Computed values

When rhombohedral TlBO2 [R-3, no. 148] is calculated with r2SCAN+rVV10, the total magnetic moment per atom is 0.00 μB/atom. When SnO2 (P42/mnm) is measured, the density is 6.95 g/cm³ (cassiterite, single crystal) and the cohesive energy is 4.7372 eV per atom (tetragonal, 0 K). When tetragonal rutile SnO2 is calculated with r2SCAN meta-GGA, the calculated density is 6.89 g cm⁻³, the energy relative to competing phases is -510 meV atom⁻¹ and the cohesive energy per atom is 4.81 eV atom⁻¹. When hexagonal BaPtO3 [P6_3cm, no. 185] is calculated with r2SCAN meta-GGA, the calculated density is 8.15 g cm⁻³, the energy relative to competing phases is -73 meV atom⁻¹ and the cohesive energy per atom is 4.99 eV atom⁻¹. We ran Boltzmann transport at a constant relaxation time (r2SCAN's bands fitted to HSE06's, with spin-orbit coupling) on tetragonal BaTe2 [I4/mmm, no. 139] (temperature: 600, bands: hse06, doping: 20) and found that its CRTA Seebeck coefficient α at a p-type carrier density of 10²⁰ cm⁻³ and 600 K is 245 μV K⁻¹, its conductivity effective mass at a hole concentration of 10²⁰ cm⁻³ and 600 K is 0.85 mₑ, its p-type Nv*K* at 600 K and a carrier density of 10²⁰ cm⁻³ is 2.4, its (S²σ)_max for hole doping (CRTA, τ = 10 fs, T = 600 K) is 33.6 μW/(cm K²), its maximum p-type power factor along the best axis at 600 K (τ = 10 fs) is 36.9 μW/(cm K²) and its p-type PF_best/PF_worst at 600 K and the optimal doping for the best axis is 1.4. When ZnGeAs2 [P-42c] is calculated with r2SCAN+rVV10, the total magnetic moment per atom is 0.00 μB/atom. We ran r2SCAN meta-GGA on the (20-3) face of monoclinic HfZr5N8 [Cm, no. 8] (remark: may be polar) and found that its surface energy γ is 1.76 J m-2. When MoTe2 (2H, P63/mmc) is measured, the refractive index is 3.3 (at 1550 nm, along c, spectroscopic ellipsometry). When MoTe2 (P63/mmc) is measured, the size of the birefringence is 1.54 (roughly, negative, for light of 1,550 nm, by spectroscopic ellipsometry, on exfoliated multilayer flakes). We ran r2SCAN, on the structure from HSE06+D3, of the electrons alone, at long wavelengths on MoTe2 [R3m] and found that its refractive index n (r2SCAN) is 4.165 and its birefringence Δn (r2SCAN) is 0.948. When cubic Mg3BeS4 [P-43m, no. 215] is calculated with r2SCAN meta-GGA, the atomic volume is 20.4 Å^3/atom. When BiScAlTe3 [R-3m] is calculated with r2SCAN+D4, the calculated density is 5.52 g cm⁻³. We ran r2SCAN meta-GGA on LaThSbS [R3m] and found that its calculated density is 7.55 g cm⁻³, its energy relative to competing phases is 50 meV atom⁻¹, its cohesive energy per atom is 5.57 eV atom⁻¹ and its DOS at the Fermi level is 0.30 per eV per atom. We ran HSE06 hybrid DFT on scheelite-type SrMoO4 and found that its computed Eg (direct) is 5.25 eV. In experiments on Lu2O3 (Ia-3), the thermal conductivity is 12.5 W/(m K) (bixbyite, 298 K). We ran r2SCAN meta-GGA on cubic Lu2O3 [Ia-3, no. 206] (temperature: 300) and found that its max. principal κL (300 K, BTE, r2SCAN) is 13.79 W/m·K, its isotopically pure average lattice thermal conductivity at 300 K (r2SCAN, BTE) is 13.85 W/m·K, its r2SCAN BTE 4ph share of heat-carrying phonon scattering at T = 300 K is 2.0 %, its phonon mean free path at 50% cumulative lattice thermal conductivity at 300 K (BTE, r2SCAN) is 157.7 nm, its κph,a (300 K, r2SCAN BTE) is 13.79 W/m·K and its lattice thermal cond. κ_latt ∥ b (T = 300 K, r2SCAN, Boltzmann eq.) is 13.79 W/m·K.